First-principles data

According to r2SCAN, scheelite-type BaMoO4 (+1.5% (001) biaxial strain) has an atomic volume of 17.0 Å³ per atom. When unstrained BaMoO4 (I41/a) is measured, the volume is 16.67 Å³/atom (298 K, diffraction).
At the PBEsol level, TlFeF6 (space group R-3) shows an atomic volume of 14.2 Å³ per atom.
According to rVV10, C5H4N2Se2 (space group P21/m) has an atomic volume of 12.0 Å³ per atom.
According to CHGNet 0.3.0 (machine-learned potential), UCuSn (space group P63/mmc) has an atomic volume of 19.9 Å³ per atom.
At the PBEsol level, Ti6C5S (space group C2/m) (3 GPa) shows an atomic volume of 10.6 Å³ per atom.
At the SevenNet-l3i5 (machine-learned potential) level, Na2Ta2Se3S (space group P3m1) (-2% (0001) biaxial strain) shows an atomic volume of 19.6 Å³ per atom.
At the r2SCAN level, mitrofanovite Pt3Te4 (space group R-3m) (at 1 GPa) shows an atomic volume of 23.9 Å³ per atom. Measurements on Pt3Te4 (R-3m) at ambient pressure find a volume of 23.21 Å³/atom (diffraction).
At the r2SCAN level, ReNiSn (space group P-43m) (5 GPa) (remark: doubtful) shows an atomic volume of 16.3 Å³ per atom.